Simulation summary

When As₃Cs₂Mg₂P₃Zn₆ [C2, #5] (C2 atomic arrangement with 67% mixed pairs) is calculated with GGA-PBEsol, the average volume per atom is 22 Å³ per atom. We ran GGA-PBEsol on V5Ta [P-62m] and found that its average volume per atom is 14 Å³ per atom. We ran r²SCAN on ZrFePd2 [I4/mmm] and found that its average volume per atom is 16 Å³ per atom. When AuV₄ [Fmmm, #69] is calculated with GGA-PBEsol, the average volume per atom is 14 Å³ per atom. When Cs₂F₆InRb [Fm-3m, #225] is calculated with r²SCAN, the average volume per atom is 21 Å³ per atom. We ran GGA-PBEsol on CoNiRu₂Si₄ [Cmmm, #65] (under biaxial strain of +1.5% in the (010) plane) and found that its average volume per atom is 12 Å³ per atom. When Co₃Ta [P6₃/mmc, #194] is calculated with BEEF-vdW, the average volume per atom is 12 Å³ per atom. In the lab, Co3Ta (Pm-3m) shows a volume of 12.36 Å³/atom (diffraction). We ran GGA-PBEsol on HgTe [P3₂21, #154] (uniaxial strain ε = -2.4% along [0001]) and found that its average volume per atom is 30 Å³ per atom. Measurements on unstrained HgTe (F-43m) find a volume of 33.70 Å³/atom (diffraction). When Br₆CdCrK [P312, #149] is calculated with SevenNet-l3i5 (machine-learned potential), the average volume per atom is 35 Å³ per atom. We ran GGA-PBEsol on AsBa₂Cu₂F₂Sb [P4mm, #99] and found that its average volume per atom is 21 Å³ per atom. We ran GGA-PBEsol on In2PSb [P-4m2] and found that its average volume per atom is 24 Å³ per atom. When Ag₂AlNb₃Ru₆ [Immm, #71] is calculated with GGA-PBEsol, the average volume per atom is 15 Å³ per atom. We ran rev-vdW-DF2 on PtSe₃TeZr [Cm, #8] (P = 1.5 GPa) and found that its average volume per atom is 24 Å³ per atom. We ran PET-OMAD-S+D3(BJ) (machine-learned potential) on orthorhombic KNbO₃ and found that its average volume per atom is 13 Å³ per atom. As measured, it has a volume of 12.94 Å³/atom (diffraction). We ran r²SCAN on Ni₃Y₂ [Cmce, #64] and found that its average volume per atom is 17 Å³ per atom. We ran HSE on Br₅ClCs₂Hf [I4mm, #107] and found that its average volume per atom is 38 Å³ per atom. When 1T-Se₂Ti (uniaxial strain ε = +1.5% along [11-20]) is calculated with r2SCAN+D3(BJ), the average volume per atom is 22 Å³ per atom. In experiments on unstrained Se2Ti (P-3m1), the volume is 21.60 Å³/atom (diffraction). We ran r²SCAN on NiSn [C2/m, #12] and found that its average volume per atom is 16 Å³ per atom. Measurements on NiSn (P63/mmc) find a volume of 18.18 Å³/atom (diffraction). When MgAlInHfO6 [R3] is calculated with HSE, the average volume per atom is 11 Å³ per atom. When Ta6NiAl [Pm-3] is calculated with HSEsol, the average volume per atom is 16 Å³ per atom. We ran MACE-MPA-0 (machine-learned potential) on FO₂RbSe [P2₁/m, #11] (under biaxial strain of +0.8% in the (001) plane) and found that its average volume per atom is 23 Å³ per atom. We ran HSE on BaP₂Ta [R-3m, #166] and found that its average volume per atom is 22 Å³ per atom. We ran GGA-PBEsol on Cu₃La₂PtY₂ [Pmm2, #25] (Pmm2 atomic arrangement with 25% mixed pairs) and found that its average volume per atom is 23 Å³ per atom. When BaCuLaS₂Se [Cmcm, #63] (under biaxial strain of +3% in the (100) plane) is calculated with SevenNet-l3i5 (machine-learned potential), the average volume per atom is 28 Å³ per atom. We ran HSE on C₃Cr₄N₃V₂ [P3m1, #156] and found that its average volume per atom is 8 Å³ per atom. When δ′-NbN [P63/mmc] (-1.5% uniaxial strain along [11-20]) is calculated with PET-OMat-S (machine-learned potential), the average volume per atom is 11 Å³ per atom. Measurements on unstrained NbN (P63/mmc) find a volume of 10.55 Å³/atom (diffraction). We ran MACE-MPA-0 (machine-learned potential) on NbCrPt6 [P4/mmm] and found that its average volume per atom is 16 Å³ per atom. We ran GGA-PBEsol on Co3CuTi2 [P3m1] (at 4.5 GPa) and found that its average volume per atom is 12 Å³ per atom. We ran GGA-PBEsol on CoFeMn₂P₄ [I-4, #82] and found that its average volume per atom is 15 Å³ per atom. We ran EAM (force field) on Pt5Ag3 [R-3m] and found that its average volume per atom is 15 Å³ per atom. We ran r2SCAN+D3(BJ) on As3TeS2 [P-3m1] and found that its average volume per atom is 23 Å³ per atom. When Ba₃CaIr₄Ta₄ [I4mm, #107] (uniaxial strain ε = +1.6% along [100]) is calculated with r²SCAN, the average volume per atom is 27 Å³ per atom.